ordered MoS₀.₅Se₁.₅ (P-3m1, No. 164), +0.8% isotropic strain within the (0001) plane; PBE+D3(BJ); lattice strain Δd/d0 of the (0001) planes -0.306 %
Na₈InAg₃Pb₄ (P-6m2, No. 187); PET-MAD-S 1.6 (machine-learned potential); V/N 27.9 Å³/atom
Ti₄VCN₄ (Immm, No. 71), -1.5% isotropic strain within the (001) plane; PET-OMAD-S (machine-learned potential); ΔE vs. the undeformed cell 7.311 meV per atom; average in-plane stress (σxx + σyy)/2 (tensile > 0) -8.530 GPa
Pt3Se4Te2 (C2/m), at 1.5 GPa; PBE; unit cell dimension a 6.732 angstrom; lattice parameter b 11.65 angstrom; c lattice constant 5.126 angstrom; density 9.551 g/cm3; mean nearest-neighbour (NN) spacing 2.580 angstrom
RbGaO₂ (Fd-3m, No. 227), biaxially strained by +2% in the (001) plane, cell otherwise fixed; LDA (remark: doubtful); directionally averaged hole effective mass (harmonic mean) 2.002 m₀
YScIn₂N₄ (Cm, No. 8), biaxially strained by +2% in the (100) plane, cell otherwise fixed; PET-MAD-S 1.6 (machine-learned potential); ΔE vs. the undeformed cell 13.42 meV per atom; average in-plane stress (σxx + σyy)/2 (tensile > 0) 7.959 GPa
ordered Zr₀.₂₅Ti₀.₇₅Si₂ (Amm2, No. 38); r²SCAN; unit cell dimension a 7.176 angstrom; lattice parameter b 3.574 angstrom; c lattice constant 13.91 angstrom; density 4.277 g/cm3; mean nearest-neighbour (NN) spacing 2.503 angstrom; shortest Ti nearest-neighbour distance 2.584 angstrom
KSn₂PCl₆ (P4/mmm, No. 123); PET-OMAD-S (machine-learned potential); single-crystal elastic constant C44 2.19 GPa
ZnIn₂S₄, two-dimensional crystal, isotropic in-plane strain of -1.2%; PET-MAD-S 1.6 (machine-learned potential); ΔE vs. the undeformed cell 3.374 meV per atom; avg. in-plane σ2D (tension > 0) -2.481 N/m
cubic BaSnO3 (Pm-3m); MACE-MPA-0+D3(BJ) (machine-learned potential); V/N 14.4 Å³/atom; vs experiment: volume 13.87 Å³/atom (diffraction)
ordered Hg₀.₅Zn₀.₅Se (P3m1, No. 156); PET-MAD-S 1.6 (machine-learned potential); single-crystal elastic constant C44 16.69 GPa; Poisson's ratio (Voigt–Reuss–Hill average) 0.337; polycrystalline longitudinal sound velocity 3.387 km s⁻¹; shear sound speed (polycrystalline) 1.680 km s⁻¹; Debye temperature from elastic constants 189.3 K
Zr3Nb2O10 (C2/m); PBEsol (remark: doubtful); DOS near EF (about ±0.4 eV) 0.482 states/eV per atom